DFT results

We ran HSE03 on orthorhombic Si3CSn2 (space group Imm2) (+1.5% (100) biaxial strain) and found that its density of states within about 0.2 eV of the Fermi energy is 0.124 states/eV per atom, its elastic strain energy is 5.322 meV per atom and its ⟨σ∥⟩ (tension positive) is 2.631 GPa.
When trigonal BaCaHg2Al2 (space group P-3m1) is calculated with hybrid DFT (HSE06), the density of states within about 0.2 eV of the Fermi energy is 0.312 states/eV per atom, the Voigt–Reuss–Hill shear modulus is 32.15 GPa, the Hill Young's modulus EH is 77.41 GPa, the single-crystal elastic constant C11 is 112.1 GPa, the single-crystal elastic constant C12 is 21.53 GPa and the single-crystal elastic constant C13 is 19.46 GPa.
When tetragonal ordered TiIn0.2Al0.8 (space group P4/mmm) is calculated with rev-vdW-DF2, the density of states within about 0.2 eV of the Fermi energy is 0.874 states/eV per atom.
We ran DFT (PBEsol) on CoB (space group P63/mmc) (on the lattice of IrB) and found that its density of states within about 0.2 eV of the Fermi energy is 0.332 states/eV per atom, its mean Fermi speed is 3.396 10⁵ m/s, its maximum atom-resolved spin moment is 0.000 μ_B, its directionally averaged bare plasma frequency is 3.456 eV, its intraband plasma energy for polarisation parallel to the basal plane is 3.335 eV and its Drude ħω_p (c-axis component) is 3.687 eV.
When orthorhombic NiAu2CuSn2 (space group Immm) (uniaxial strain ε = +2.25% along [001]) is calculated with DFT (r2SCAN), the density of states within about 0.2 eV of the Fermi energy is 0.403 states/eV per atom, the elastic strain energy is 3.279 meV per atom and the axial stress under uniaxial loading (tensile positive) is 2.712 GPa.
As measured, unstrained Ag (Fm-3m) has a plasma energy of 9.02 eV (Drude fit to optical data), a plasma energy of 9.01 eV (Drude fit by eye to infrared optical constants) and a plasma energy of 9.2 eV (Drude plasma energy). When fcc metallic silver (+1.5% (111) biaxial strain) is calculated with DFT (LDA), the density of states within about 0.2 eV of the Fermi energy is 0.273 states/eV per atom, the mean Fermi speed is 13.94 10⁵ m/s, the directionally averaged bare plasma frequency is 9.001 eV, the intraband plasma energy for polarisation parallel to the basal plane is 8.968 eV, the Drude ħω_p (c-axis component) is 9.065 eV and the direction-averaged ρλ is 8.613 10⁻¹⁶ Ω m².
We ran DFT (PBEsol) on trigonal TiV2RuN4 (space group P-3m1) and found that its density of states within about 0.2 eV of the Fermi energy is 0.452 states/eV per atom, its Voigt–Reuss–Hill shear modulus is 203.6 GPa, its Hill Young's modulus EH is 508.1 GPa, its single-crystal elastic constant C11 is 566.4 GPa, its single-crystal elastic constant C12 is 178.4 GPa and its single-crystal elastic constant C13 is 191.4 GPa.
When Pt7Sn (space group Fm-3m) is calculated with WC, the density of states within about 0.2 eV of the Fermi energy is 1.118 states/eV per atom.